Simulation summary

DFT (r2SCAN) gives FeRuAl₂O₆ [R3] a largest spin moment on one atom of 3.972 μB. hybrid DFT (HSE06) gives VTiPb₂S₆ [Pmm2] (+0.8% biaxial strain in the (001) plane) a largest spin moment on one atom of 0.984 μB. DFT (PBE) predicts that VTiO₄ [I4̄m2] (-3.6% uniaxial strain along [001], other dimensions held) has a largest spin moment on one atom of 0.934 μB, an energy relative to the unstrained cell of 8.088 meV/atom and a uniaxial stress, positive in tension of -6.051 GPa. WC predicts that layered Li2MnO3 [C2/m] (+1.6% uniaxial strain along [010]) has a largest spin moment on one atom of 2.321 μB. As measured, unstrained Li2MnO3 (C2/m) has an ordered moment of 2.345 μB (for Mn, 6 K, neutron powder diffraction). DFT (r2SCAN) predicts that manganese selenide [Fm3̄m] (remark: not the ground state) has a largest spin moment on one atom of 4.515 μB. mBJ predicts that Ni3TeO6 [R3] (spins alternating (10-10) planes) has a largest spin moment on one atom of 1.807 μB. Measurements on Ni3TeO6 (R3) find an ordered moment of 2.03 μB (for Ni, neutron powder diffraction). DFT (r2SCAN) gives V₂AgSb₃ [P4̄m2] (on the lattice of AgHf2Sb3) a largest spin moment on one atom of 2.346 μB. DFT (PBE) predicts that CuV₄As [P4/mcc] has a largest spin moment on one atom of 0.150 μB. PBEsol+U predicts that CsNiCl3 [P63/mmc] (+2.4% uniaxial strain along [0001]) has a largest spin moment on one atom of 1.703 μB, an energy relative to the unstrained cell of 2.193 meV/atom and a uniaxial stress, positive in tension of 1.317 GPa. Measurements on unstrained CsNiCl3 (P63/mmc) find an ordered moment of 0.9 μB (for Ni, neutron diffraction). DFT (r2SCAN) gives Tl2NiVO4 [Imma] a largest spin moment on one atom of 1.570 μB. DFT-LDA gives manganese phosphorus trisulfide [C2/m] (remark: not the ground state) a largest spin moment on one atom of 4.316 μB. Experiment gives it an ordered moment of 4.43 μB (for Mn, by neutron diffraction). DFT (PBE) predicts that NaCrO2 [C2/m] (+1.5% uniaxial strain along [001]) has a largest spin moment on one atom of 2.987 μB. DFT (PBEsol) predicts that nickel sulfate [Cmcm] has a largest spin moment on one atom of 1.621 μB. As measured, it has an ordered moment of 2.1 μB (CrVO4 type, for Ni, neutron diffraction). DFT (PBE) gives Sn₆Co₆OsY₄ [Im3̄m] a largest spin moment on one atom of 0.000 μB. RPBE predicts that CoCuLi₄O₄ [P2/m] (+1% biaxial strain in the (001) plane, other dimensions held) has a largest spin moment on one atom of 1.077 μB. DFT (PBEsol) gives MnCd₃As₂I₂ [P3m1] (+1% uniaxial strain along [1-100]) a largest spin moment on one atom of 4.205 μB, an energy relative to the unstrained cell of 0.374 meV/atom and a uniaxial stress, positive in tension of 0.369 GPa. PBE+U predicts that Cu₅AgEu [Pnma] has a largest spin moment on one atom of 6.700 μB. DFT (r2SCAN) gives ZnCo₃F₈ [P2/m] a largest spin moment on one atom of 2.705 μB. DFT (PBE) gives MnInBr₃ [R3m] (remark: not the ground state) a largest spin moment on one atom of 4.210 μB. PBE+U predicts that ordered K₀.₂₅Na₀.₇₅MnF₃ [Pm] has a largest spin moment on one atom of 4.660 μB. r²SCAN+D3(BJ) predicts that CuF2 [Pbca] has a largest spin moment on one atom of 0.742 μB. When CuF2 (monoclinic distorted rutile, P21/c) is measured, the ordered moment is 0.75 μB (for Cu, neutron powder diffraction). rev-vdW-DF2 predicts that MoVSe₃Te [P3m1] (on the lattice of WMoSe3Te) has a largest spin moment on one atom of 0.770 μB. PBE+U gives Zn₃Fe₄V₅O₁₆ [P4̄m2] a largest spin moment on one atom of 4.200 μB. DFT (PBEsol) predicts that KEuHfMoO6 [F-43m] has a largest spin moment on one atom of 6.681 μB.